Computed values

According to r2SCAN, tetragonal BaSr<sub>2</sub>SnN [P4/mmm] has a lattice parameter a of 5.301 Å, a c-axis lattice parameter of 5.379 Å, a crystallographic density D<sub>x</sub> of 4.892 g/cm3 and a mean distance to the closest neighbouring atom of 2.878 Å. According to PBEsol, orthorhombic MnCoIrSn [Pmmm] has a lattice parameter a of 3.509 Å, a lattice constant b of 3.976 Å, a c-axis lattice parameter of 4.071 Å, a crystallographic density D<sub>x</sub> of 12.42 g/cm3 and a mean distance to the closest neighbouring atom of 2.651 Å. At the PBEsol level, B2 YZn [Pm-3m] shows a lattice parameter a of 3.520 Å, a crystallographic density D<sub>x</sub> of 5.875 g/cm3, a mean distance to the closest neighbouring atom of 3.048 Å, a smallest first-neighbour distance of zinc of 3.048 Å and a maximum distance from Zn to its first-shell neighbors of 3.048 Å. When YZn (Pm-3m) is measured, a = 3.558 Å (β' (ordered beta-brass type), single crystal, 4.2 K, X-ray diffraction). According to r²SCAN+D3(BJ), rhombohedral ZrS<sub>2</sub> [R-3m] has a lattice parameter a of 3.674 Å, a c-axis lattice parameter of 17.88 Å, a crystallographic density D<sub>x</sub> of 3.702 g/cm3, a mean distance to the closest neighbouring atom of 2.563 Å, a smallest first-neighbour distance of sulfur of 2.563 Å and a maximum distance from S to its first-shell neighbors of 2.563 Å. In experiments on ZrS2 (phase not stated), the density is 3.87 g/cm³ (hexagonal). At the r2SCAN level, Sr4ZrPb3O12 [P-1] (-1.6% biaxial strain in the (010) plane) shows a lattice parameter a of 5.757 Å, a lattice constant b of 6.039 Å, a c-axis lattice parameter of 8.184 Å, a crystallographic density D<sub>x</sub> of 7.326 g/cm3, a mean distance to the closest neighbouring atom of 2.193 Å and a smallest first-neighbour distance of strontium of 2.459 Å. At the PBEsol level, hexagonal TiGaB [P-6m2] (under biaxial strain of +1% in the (0001) plane) shows a lattice parameter a of 3.556 Å, a c-axis lattice parameter of 3.316 Å, a crystallographic density D<sub>x</sub> of 5.873 g/cm3, a mean distance to the closest neighbouring atom of 2.248 Å, a smallest first-neighbour distance of titanium of 2.639 Å and a maximum distance from Ti to its first-shell neighbors of 2.639 Å. According to PBEsol, triclinic ScAsS<sub>2</sub> [P1] has a lattice parameter a of 3.687 Å, a lattice constant b of 6.406 Å, a c-axis lattice parameter of 8.005 Å, a crystallographic density D<sub>x</sub> of 3.346 g/cm3 and a mean distance to the closest neighbouring atom of 2.401 Å. At the r2SCAN level, orthorhombic Y<sub>2</sub>ZrP<sub>3</sub> [Fmmm] shows a lattice parameter a of 5.540 Å, a lattice constant b of 5.541 Å, a c-axis lattice parameter of 16.57 Å, a crystallographic density D<sub>x</sub> of 4.725 g/cm3, a mean distance to the closest neighbouring atom of 2.719 Å and a mean Y–neighbor distance (6 nearest neighbors) of 2.783 Å. At the r2SCAN level, HgZnSe2 [P-4m2] (at 4.5 GPa) shows a lattice parameter a of 4.065 Å, a c-axis lattice parameter of 5.880 Å, a crystallographic density D<sub>x</sub> of 7.246 g/cm3, a mean distance to the closest neighbouring atom of 2.463 Å, a smallest first-neighbour distance of selenium of 2.414 Å and a maximum distance from Se to its first-shell neighbors of 2.609 Å. At the r2SCAN level, cubic TaNiSi [F-43m] (external pressure of 20 GPa) shows a lattice parameter a of 5.476 Å, a crystallographic density D<sub>x</sub> of 10.83 g/cm3, a mean distance to the closest neighbouring atom of 2.371 Å, a smallest first-neighbour distance of tantalum of 2.371 Å, a maximum distance from Ta to its first-shell neighbors of 2.371 Å and a relative volume change of -7.964 %. At the r2SCAN level, chalcopyrite LiInTe<sub>2</sub> shows a lattice parameter a of 6.492 Å, a c-axis lattice parameter of 12.67 Å, a crystallographic density D<sub>x</sub> of 4.688 g/cm3, a mean distance to the closest neighbouring atom of 2.779 Å, a smallest first-neighbour distance of indium of 2.808 Å and a maximum distance from In to its first-shell neighbors of 2.808 Å. Experiment gives it a = 6.398, c = 12.46 Å (chalcopyrite) and a density of 4.87 g/cm³ (tetragonal). According to r2SCAN, L12 ScAl<sub>3</sub> has a lattice parameter a of 4.086 Å, a crystallographic density D<sub>x</sub> of 3.064 g/cm3, a mean distance to the closest neighbouring atom of 2.889 Å and a mean Sc–neighbor distance (12 nearest neighbors) of 2.889 Å. In the lab, it shows a = 4.1 Å (Cu3Au type) and a density of 3.032 g/cm³ (X-ray density). According to HSE06, monoclinic Ca<sub>2</sub>MoO<sub>5</sub> [C2] (external pressure of 6 GPa) has a lattice parameter a of 10.20 Å, a lattice constant b of 4.221 Å, a c-axis lattice parameter of 6.346 Å, a crystallographic density D<sub>x</sub> of 3.769 g/cm3 and a mean distance to the closest neighbouring atom of 1.924 Å. According to r2SCAN, monoclinic HfO2 [P21/c] (at 2 GPa) has a lattice parameter a of 5.071 Å, a lattice constant b of 5.157 Å, a c-axis lattice parameter of 5.238 Å, a crystallographic density D<sub>x</sub> of 10.34 g/cm3, a mean distance to the closest neighbouring atom of 2.063 Å and a smallest first-neighbour distance of hafnium of 2.032 Å. In the lab, HfO2 (P21/c) shows a = 5.116, b = 5.172, c = 5.295 Å (on the paper's own axes). In the lab, HfO2 (monoclinic, P21/c) at ambient pressure shows a density of 10.3 g/cm³ (powder). According to r2SCAN, calcium ferrite-type SrIn<sub>2</sub>O<sub>4</sub> has a lattice parameter a of 9.851 Å, a lattice constant b of 3.276 Å, a c-axis lattice parameter of 11.53 Å, a crystallographic density D<sub>x</sub> of 6.806 g/cm3, a mean distance to the closest neighbouring atom of 2.224 Å and a smallest first-neighbour distance of indium of 2.145 Å. In experiments on it, a = 9.809, b = 3.265, c = 11.449 Å (diffraction, on the paper's own axes). According to r2SCAN, Ta2Si3C4Ge [R3m] (at 6 GPa) has a lattice parameter a of 3.218 Å, a c-axis lattice parameter of 43.78 Å, a crystallographic density D<sub>x</sub> of 7.189 g/cm3, a mean distance to the closest neighbouring atom of 1.959 Å and a ⟨d<sub>NN</sub>⟩ (Ta site, 4-fold coordination) of 2.081 Å. At the r2SCAN level, rhombohedral ordered Mg<sub>0.2</sub>Zn<sub>0.8</sub>Se<sub>0.2</sub>Te<sub>0.8</sub> [R3m] (external pressure of 1 GPa) shows a lattice parameter a of 4.276 Å, a c-axis lattice parameter of 52.67 Å, a crystallographic density D<sub>x</sub> of 5.228 g/cm3, a mean distance to the closest neighbouring atom of 2.589 Å, a smallest first-neighbour distance of tellurium of 2.623 Å and a maximum distance from Te to its first-shell neighbors of 2.774 Å. According to r2SCAN, Fe4HfSi3 [P4/mmm] has a lattice parameter a of 3.990 Å, a c-axis lattice parameter of 5.715 Å, a crystallographic density D<sub>x</sub> of 8.873 g/cm3, a mean distance to the closest neighbouring atom of 2.424 Å, a smallest first-neighbour distance of iron of 2.392 Å and a maximum distance from Fe to its first-shell neighbors of 3.077 Å. According to r2SCAN, Ag2CuAsSe4 [I-4] has a lattice parameter a of 5.971 Å, a c-axis lattice parameter of 10.92 Å, a crystallographic density D<sub>x</sub> of 5.715 g/cm3 and a mean distance to the closest neighbouring atom of 2.453 Å. At the r2SCAN level, orthorhombic HfWSi [Ima2] shows a lattice parameter a of 5.066 Å, a lattice constant b of 6.251 Å, a c-axis lattice parameter of 6.145 Å, a crystallographic density D<sub>x</sub> of 13.32 g/cm3 and a mean distance to the closest neighbouring atom of 2.600 Å. According to r2SCAN, rhombohedral Al<sub>2</sub>NP [R3m] has a lattice parameter a of 3.458 Å, a c-axis lattice parameter of 17.36 Å, a crystallographic density D<sub>x</sub> of 2.742 g/cm3, a mean distance to the closest neighbouring atom of 2.025 Å, a smallest first-neighbour distance of nitrogen of 1.896 Å and a maximum distance from N to its first-shell neighbors of 2.065 Å. According to r2SCAN, tetragonal FeMn<sub>3</sub>Al<sub>2</sub> [P4/mmm] (remark: doubtful: two programs disagree under PBEsol) has a lattice parameter a of 3.014 Å and a c-axis lattice parameter of 8.872 Å. At the r2SCAN level, monoclinic Ga<sub>4</sub>NPAs<sub>2</sub> [Pm] shows a lattice parameter a of 6.165 Å, a lattice constant b of 3.757 Å, a c-axis lattice parameter of 6.518 Å, a crystallographic density D<sub>x</sub> of 5.210 g/cm3, a mean distance to the closest neighbouring atom of 2.189 Å and an angle β between the conventional lattice vectors a and c of 90.38 degrees. According to r2SCAN, trigonal InAl<sub>2</sub>NP<sub>2</sub> [P3m1] (external pressure of 4 GPa) has a lattice parameter a of 3.710 Å, a c-axis lattice parameter of 9.033 Å, a crystallographic density D<sub>x</sub> of 3.775 g/cm3, a mean distance to the closest neighbouring atom of 2.143 Å, a smallest first-neighbour distance of phosphorus of 2.299 Å and a maximum distance from P to its first-shell neighbors of 2.506 Å. At the r2SCAN level, AcLaLi4K2As4 [C2/m, No. 12] ((001) biaxial strain, ε = +0.5%) shows a lattice parameter a of 19.18 Å, a lattice constant b of 4.514 Å, a c-axis lattice parameter of 7.777 Å, a crystallographic density D<sub>x</sub> of 4.174 g/cm3, a mean distance to the closest neighbouring atom of 2.826 Å and a smallest first-neighbour distance of lanthanum of 3.176 Å. According to HSE06, Zn2HgAsI3 [Pm] has a lattice parameter a of 7.226 Å, a lattice constant b of 4.481 Å, a c-axis lattice parameter of 7.706 Å, a crystallographic density D<sub>x</sub> of 5.237 g/cm3, a mean distance to the closest neighbouring atom of 2.563 Å and an angle β between the conventional lattice vectors a and c of 90.50 degrees. According to r2SCAN, orthorhombic Be<sub>2</sub>PN<sub>3</sub> [Cmc2<sub>1</sub>] (external pressure of 10 GPa) has a lattice parameter a of 8.313 Å, a lattice constant b of 4.806 Å, a c-axis lattice parameter of 4.507 Å, a crystallographic density D<sub>x</sub> of 3.357 g/cm3 and a mean distance to the closest neighbouring atom of 1.643 Å. In the lab, Be2PN3 (Cmc21) shows a = 8.461, b = 4.878, c = 4.569 Å (powder X-ray diffraction, on the paper's own axes). At the r2SCAN level, tetragonal AgInTe<sub>2</sub> [P-4m2] shows a lattice parameter a of 4.547 Å, a c-axis lattice parameter of 6.587 Å, a crystallographic density D<sub>x</sub> of 5.827 g/cm3 and a mean distance to the closest neighbouring atom of 2.796 Å. When AgInTe2 (chalcopyrite, I-42d) is measured, the density is 6.12 g/cm³ (X-ray). According to r2SCAN, Au3In [Pmmn] (+0.75% biaxial strain in the (001) plane) has a lattice parameter a of 4.728 Å, a lattice constant b of 6.066 Å, a c-axis lattice parameter of 5.157 Å, a crystallographic density D<sub>x</sub> of 15.85 g/cm3, a mean distance to the closest neighbouring atom of 2.921 Å and a smallest first-neighbour distance of indium of 2.924 Å. As measured, Au3In (Pmmn) has a = 4.746, b = 5.864, c = 5.168 Å (diffraction, on the paper's own axes). According to r2SCAN, orthorhombic CaPbTi<sub>2</sub>O<sub>6</sub> [Pmm2] has a lattice parameter a of 3.736 Å, a lattice constant b of 7.581 Å, a crystallographic density D<sub>x</sub> of 5.619 g/cm3 and a mean distance to the closest neighbouring atom of 1.960 Å. At the r2SCAN level, ScAlN2 [Pmmn] (+1.5% uniaxial strain along [100]) shows a lattice parameter a of 3.052 Å, a lattice constant b of 4.360 Å, a c-axis lattice parameter of 6.018 Å, a crystallographic density D<sub>x</sub> of 4.146 g/cm3, a mean distance to the closest neighbouring atom of 2.090 Å and a smallest first-neighbour distance of nitrogen of 2.043 Å. At the r2SCAN level, rhombohedral ordered Ga<sub>0.4</sub>Al<sub>0.6</sub> [R-3m] shows a lattice parameter a of 2.902 Å, a c-axis lattice parameter of 33.74 Å, a crystallographic density D<sub>x</sub> of 4.462 g/cm3 and a mean distance to the closest neighbouring atom of 2.796 Å.